Computed values

triclinic GdZr7O15F (P1) was studied in PBE0, where its V/N equals 12.0 A^3/atom. Within r²SCAN, rhombohedral potassium hafnium vanadium oxide (KHf2V3O12) (R-3c) is found to have a V/N of 16.7 A^3/atom. tetragonal magnesium cadmium zinc sulfide (Mg2CdZn2S5) (I-4m2) was studied in r²SCAN, where its V/N equals 21.8 A^3/atom. orthorhombic aluminum phosphide (AlP) (Pbam) was studied in r²SCAN, where its V/N equals 20.8 A^3/atom. monoclinic scandium titanium tungsten nitride (Sc3Ti4WN8) (C2/m) was studied in r²SCAN, where its V/N equals 10.1 A^3/atom. rhombohedral sodium yttrium telluride (NaYTe2) (R-3m) was studied in r2SCAN+rVV10, where its V/N equals 31.1 A^3/atom. In the lab, PbBi2Nb2O9 (Cmc21) shows a volume of 13.79 Å³/atom (diffraction). Within r²SCAN, orthorhombic lead bismuth niobium oxide (PbBi2Nb2O9) (Cmc2_1) is found to have a V/N of 14.1 A^3/atom. Experimentally, Ni2HfGa (Fm-3m) has a volume of 13.81 Å³/atom (diffraction). hexagonal Ni2HfGa intermetallic (P6_3/mmc) was studied in r²SCAN, where its V/N equals 14.1 A^3/atom. monoclinic tantalum platinum selenide (Ta2PtSe7) (C2/m) was studied in r2SCAN+rVV10, where its V/N equals 22.4 A^3/atom. monoclinic silver vanadium sulfide (Ag3V4S8) (Cm) was studied in r²SCAN, where its V/N equals 18.7 A^3/atom. Within r²SCAN, HfPd2Au (I4/mmm) is found to have a V/N of 16.5 A^3/atom. Within r²SCAN, trigonal vanadium silver carbide (V2Ag6C) (P-3m1) is found to have a V/N of 15.2 A^3/atom. Within r2SCAN+rVV10, triclinic Cs6SbTe5O11F7 (P-1) is found to have a V/N of 21.4 A^3/atom. When W3CoB3 (Cmcm) is measured, the volume is 10.24 Å³/atom (diffraction). orthorhombic tungsten cobalt boride (W3CoB3) (Cmcm) was studied in revTPSS, where its V/N equals 10.1 A^3/atom. Within r²SCAN, rhombohedral zinc nitride (Zn3N2) (R-3m) is found to have a V/N of 12.9 A^3/atom. Within r2SCAN+rVV10, trigonal niobium sulfide (Nb4S9) (P3m1) is found to have a V/N of 23.0 A^3/atom.